DFT results

compound & space group & case & measured & theory & electron affinity [eV] \\
\hline
α-GeSe & Pnma & sheet, 3 layers & GeSe (Pnma): electron affinity = 4.27 eV (ionisation energy less the band gap) & rev-vdW-DF2 & 3.84 \\